Calculated properties

fluorite-type strontium bromide / r2SCAN+rVV10 / average volume per atom: 33.1 Å³/atom [observed: SrBr2 (P4/n): volume 32.08 Å³/atom (diffraction)]
ThNiSb [Pnma] / r²SCAN / average volume per atom: 22.9 Å³/atom